Computed values

MoN₂ (molybdenum dinitride) [No. 187] by PET-MAD-S 1.6 (machine-learned potential) → volume 9 Å³ per atom
In4P3Sb [P3m1] by MACE-MPA-0 (machine-learned potential) → shear modulus (Hill average) 21.87 GPa, Young's modulus (Hill average) 58.09 GPa, elastic constant C11 85.36 GPa, elastic constant C12 46.30 GPa, elastic constant C13 35.46 GPa, elastic constant C33 101.4 GPa
ScZnPO [No. 129], on the lattice of YZnPO by AM05 → calculated band gap 0.6 eV
CuNbAl2 [P4/mmm] by DFT-PBEsol → elastic constant C13 96.03 GPa, elastic constant C33 249.7 GPa, elastic constant C44 101.2 GPa, Drude plasma energy (mean over directions) 4.725 eV, Drude plasma energy (in the basal plane) 4.681 eV, Drude plasma energy (along c) 4.812 eV
V₂TaNbC₄ [No. 25] by DFT-r2SCAN → volume 10 Å³ per atom
Mg3NbSbO8 [R3m] by DFT-r2SCAN → formation energy -2.5 eV per atom
SrAuCuSi₂ [No. 119] by DFT-r2SCAN → volume 19 Å³ per atom
Ba₂Ta₂O₇ [No. 74], +2.4% shear strain between [001] and [010] by DFT-PBEsol → lowest optical phonon at the zone centre (negative if imaginary) -32.61 cm⁻¹, mean electronic relative permittivity 4.999, long-wavelength refractive index (mean over directions) 2.236
Ruddlesden-Popper Ba2ZrO4 [I4/mmm], -1.5% biaxial strain in the (001) plane by GW (G0W0@r2SCAN) → calculated band gap 4.8 eV
Ti4ZnInP2 [P-6m2] by DFT-HSE06 → calculated band gap 0.0 eV
MgSiP₂O₈ [No. 12] by DFT-HSE06 → calculated band gap 6.9 eV
Na₂CuAs [No. 63] by DFT-r2SCAN → formation energy -0.5 eV per atom
InGaTe2 [P3m1] by HSE06+D3(BJ) → calculated smallest direct gap 0.896 eV
LaPd₂Sn₂ [No. 12] by r2SCAN+SOC → volume 23 Å³ per atom
Cs2SbO3F [I4mm] by DFT-r2SCAN → static dielectric constant 10
delafossite LaCuO₂ by SCAN+rVV10 → volume 18 Å³ per atom [observed: volume 18.10 Å³/atom (diffraction)]